Formula & Symmetry & Functional & Remark & Bulk modulus K [GPa] & experimental value \\
\hline
Cd2HfO4 & Pbam, #55 & MACE-MPA-0 (machine-learned potential) & - & 87 & - \\
C3Hf2Ti & P-3m1, #164 & PET-OMAD-S (machine-learned potential) & - & 230 & - \\
Mo2NbW & Cmm2, #35 & PET-MAD-S 1.6 (machine-learned potential) & - & 179 & - \\
C2SiTi & R3m, #160 & PET-MAD-S 1.6+D3(BJ) (machine-learned potential) & - & 188 & - \\
C3Mo3N3Ta2W & P31m, #157 & PET-OMat-S (machine-learned potential) & - & 330 & - \\
Hf6Al2CN & C2/m & DFT (PBEsol) & - & 155 & - \\
HfO8Ti2V & Cm, #8 & SevenNet-0 (machine-learned potential) & - & 155 & - \\
ordered Al0.5Ga0.5P & P-4m2, #115 & DFT (PBEsol) & doubtful & 86 & - \\
NaLi3I4 & Pm-3m & DFT (PBE) & - & 19 & - \\
AlIn2O6Sc & R3, #146 & DFT (PBEsol) & - & 181 & - \\
Ga3O6Sc & R3, #146 & DFT (PBEsol) & - & 205 & - \\
Sr & Im-3m, #229 & revPBE & - & 18 & Sr (Fm-3m): bulk modulus 11.61 GPa \\
ordered Hf0.5Ti0.5Si2 & Amm2, #38 & PET-OMAD-S (machine-learned potential) & - & 133 & - \\
ordered Sn0.125Ge0.125Si0.75C & Cm, #8 & GFN1-xTB (tight binding) & - & 195 & - \\
zinc-blende GaP & F-43m, #216 & PBE+D4 & - & 86 & bulk modulus 88.7 GPa \\
Mg2SnBr6 & C2/m & PET-OMat-S+D3(BJ) (machine-learned potential) & - & 17 & - \\
ordered GaAs0.25P0.75 & P-43m, #215 & DFT-LDA & - & 86 & - \\
Cd6SSeTe4 & Cm, #8 & Stillinger-Weber (force field) & - & 47 & - \\
Al3N2P & Imm2, #44 & DFT (PBE) & - & 139 & - \\
In4NP3 & P-43m, #215 & DFT (PBE) & - & 69 & - \\
TiWAl2Sn2 & Cc & PET-OMAD-S (machine-learned potential) & - & 90 & - \\
C2CrTi & R-3m, #166 & SevenNet-l3i5 (machine-learned potential) & - & 251 & - \\
Se5Te & C2, #5 & PET-MAD-S 1.6 (machine-learned potential) & - & 10 & - \\
Zr3WMo2N6 & R3 & DFT (PBEsol) & - & 309 & - \\